DFT results

Within r2SCAN, KLaMn₂O₆ (P4/mmm) (spins ferromagnetic) is found to have a highest spin moment of any atom of 2.750 μB.

Ca3HfTiO7 (I4mm) was studied in PBE0, where its calculated bandgap equals 3.9 eV.

Within PBE, Ti2TaRu3Ge3 (Amm2) is found to have a formation energy per atom of -0.5 eV atom⁻¹.

Within PBE, CdTiCl₆ (R3̄m) (remark: doubtful: it includes the strain energy of another functional's geometry) is found to have a formation energy per atom of -1.4 eV atom⁻¹.

TiBiLa2O6 (R3) was studied in PBE, where its conduction-band effective mass equals 4.63 m_0.

AsGa₂Al₅N₈ (P4̄2m) was studied in SCAN, where its calculated direct band gap equals 1.282 eV.

TaNb₃C₂N₂ (Pmm2) was studied in PBE, where its volume equals 11 Å3/atom.

Ta2VC3 (Immm) (-1.2% biaxial strain in the (100) plane) was studied in PBEsol, where its calculated bandgap equals 0.0 eV.

zincblende gallium arsenide (F4̄3m) (+3% biaxial strain in the (001) plane) was studied in MACE-MPA-0 (machine-learned potential), where its strain energy per atom equals 10.38 meV per atom and its average in-plane stress (σxx + σyy)/2 (tensile > 0) equals 2.233 GPa.

Within LDA, MgCdSn₂O₄ (P4mm) is found to have a crystallographic density Dx of 6.712 g/cm³, an average nearest-neighbor distance ⟨dNN⟩ of 2.142 Å, a lattice parameter a of 3.169 Å, a cell parameter along the c axis of 10.79 Å and an average distance from the Sn site to its 6 nearest neighbors of 2.530 Å.

HfZrSiGeO₈ (I4̄m2) (+1.2% biaxial strain in the (001) plane) was studied in PET-MAD-S 1.6 (machine-learned potential), where its strain energy per atom equals 3.787 meV per atom and its average in-plane stress (σxx + σyy)/2 (tensile > 0) equals 4.384 GPa.

Within PET-OMat-S (machine-learned potential), Nd₂Ru₃Fe₃Si₄ (P2/m) is found to have a lowest zone-center optical phonon frequency (negative if imaginary) of 22.65 cm^-1.

CsTlPtCl₃Br₃ (R3m) was studied in PET-MAD-S 1.6 (machine-learned potential), where its volume equals 31 Å3/atom.

In the lab, NbO2 (I41/a) shows a volume of 11.71 Å³/atom (diffraction). Within PBE, NbO2 (Pbca) is found to have a volume of 11 Å3/atom.

PdTe2 (P-3m1) (+1% uniaxial strain along [1-100]) was studied in MACE-MPA-0 (machine-learned potential) (remark: without LO-TO splitting), where its highest-frequency Γ mode without LO–TO splitting equals 153 cm^-1.

Within HSEsol, a 2D slab of ScAsSe₂Te is found to have a calculated bandgap of 0.6 eV.

Ni₄MgGa (P6̄m2) (at 10 GPa) was studied in rSCAN, where its D(E) averaged from about 0.2 eV below to about 0.2 eV above EF equals 0.634 states/eV per atom.

Experiment gives ZrTiO4 (alloy, Pbcn) a highest zone-centre phonon of 799 cm⁻¹ (Raman spectroscopy). Within rigid-ion Morse (force field), zirconium titanate (ZrTiO₄) (P2/c) (remark: without LO-TO splitting) is found to have a highest-frequency Γ mode without LO–TO splitting of 919 cm^-1.

Within LDA, GaZn (P4/mmm) (on the lattice of AgZn) (remark: without LO-TO splitting) is found to have a highest-frequency Γ mode without LO–TO splitting of 151 cm^-1.

Ga₄SnSiO₁₀ (Amm2) was studied in PBEsol, where its volume equals 11 Å3/atom.

Experimentally, SiC (α, P63mc) has a hole mass of 1 m_e (weighted average). 2H-silicon carbide was studied in WC, where its directionally averaged hole effective mass (harmonic mean) equals 0.722 m_0.

Ti₃VO₈ (C2/m) was studied in PBE (remark: doubtful), where its D(E) averaged from about 0.4 eV below to about 0.4 eV above EF equals 0.283 states/eV per atom and its spin polarization near EF equals 89.88 %.

Cd₂HgF₆ (C2/m) was studied in LDA, where its conduction-band effective mass equals 0.34 m_0.

Within PBE, RuVO₄ (Cmmm) is found to have a volume of 10 Å3/atom.

As measured, Au2P3 (C2/m) at ambient pressure has a volume of 18.77 Å³/atom (diffraction). Au2P3 (C2/m) (at 6 GPa) was studied in PBE, where its volume equals 18 Å3/atom.

Within r2SCAN, SnSi₂ (I4₁/amd) is found to have a volume of 20 Å3/atom.

Hf3Ti5Si8 (Pmm2) (at 5 GPa) was studied in r²SCAN+rVV10, where its D(E) averaged from about 0.4 eV below to about 0.4 eV above EF equals 0.454 states/eV per atom.

Within LDA, cubic perovskite cesium germanium chloride is found to have a formation energy per atom of -1.6 eV atom⁻¹.

Within SCAN, AlGaN2 (P3m1) (remark: doubtful: it includes the strain energy of another functional's geometry) is found to have a formation energy per atom of -1.1 eV atom⁻¹.

MnCoAl₁₂ (Amm2) was studied in PBE, where its highest spin moment of any atom equals 0.000 μB.

zircon-type yttrium arsenate was studied in r2SCAN, where its formation energy per atom equals -2.7 eV atom⁻¹.

Within rSCAN, HfZrGe2Si2 (C2) is found to have a D(E) averaged from about 0.2 eV below to about 0.2 eV above EF of 0.306 states/eV per atom.